Compound, Space group, Case, experiment, Theory, Remark, Result
MgCdSeTe, R3m, -, -, TM, -, volume 30.2 A^3/atom
Sn2Si9C, P3m1, "Co substituting for Si (site 6 of 9), 1 in 27", -, DFT-HSE06, -, substitution energy 2.25 eV
(100)-oriented Hf₄Rh₃Zn surface, I4/mmm, 4.6 Å slab, -, DFT-r2SCAN, -, vacuum work function 3.99 eV
(001)-oriented wolframite-type magnesium tungstate surface, P2/c, 7.4 Å slab, -, DFT-PBEsol, -, IP 6.92 eV
(100)-oriented UIrSi₃ surface, I4mm, 8.2 Å slab, -, DFT-r2SCAN, -, surface energy γ 1.43 J/m²
ceria (CeO₂), -, "substitutional W on the Ce site, 1/16 substitution", -, DFT-PBEsol, doubtful, largest atomic spin magnetic moment 0.410 μ_B
(311)-oriented face-centered cubic iridium surface, -, 6.9 Å slab, "bulk Ir (Fm-3m): band gap 0 eV (a metal, no gap)", DFT-HSE06, -, calculated band gap 0.00 eV
Ti₂CuAl₂, Fmm2, -, -, SOGGA11, -, electronic density of states near the Fermi level (within about 0.4 eV) 0.706 states/eV per atom
MgHgZn4S6, P3m1, "neutral Hg-on-Zn antisite (site 1 of 4), 36-atom cell", -, DFT-HSE06, -, calculated largest energy gap near the Fermi level 2.014 eV; calculated occupied-unoccupied gap 2.014 eV
(110)-oriented YScN₂ surface, I4₁/amd, 6.6 Å slab, -, HSEsol, -, calculated band gap 2.00 eV
LaCu₂GeSi, I4mm, "substitutional Al on the Si site, 1/5 substitution", -, DFT-HSE06, -, electronic density of states near the Fermi level (within about 0.4 eV) 0.257 states/eV per atom
Zr₂PbO₂, I4/mmm, -, -, MACE-MPA-0 (machine-learned potential), -, K_0 100 GPa
alpha-magnesium nitride, -, "substitutional Se on the N site (site 1 of 2), 1/16 substitution", undoped Mg3N2 (Ia-3): band gap 2.8 eV, DFT-HSE06, -, calculated largest energy gap near the Fermi level 2.485 eV; calculated occupied-unoccupied gap 0.000 eV
Ba₂PoMnO₆, Fm3̄m, "neutral Mn on the Po site, calculated in a cell of 40 atoms", -, DFT-r2SCAN, not the ground state, average outward displacement of the defect's nearest neighbors -0.158 angstrom; maximum host-atom displacement 0.158 angstrom
barium stannate, Imma, "substitutional Sr on the Ba site, 1/6 substitution", -, optB88-vdW, doubtful: it includes the strain energy of another functional's geometry, substitution energy 0.03 eV
(100)-oriented SrYSe₂F surface, P4/nmm, 4.1 Å slab, -, HISS, -, calculated band gap 2.72 eV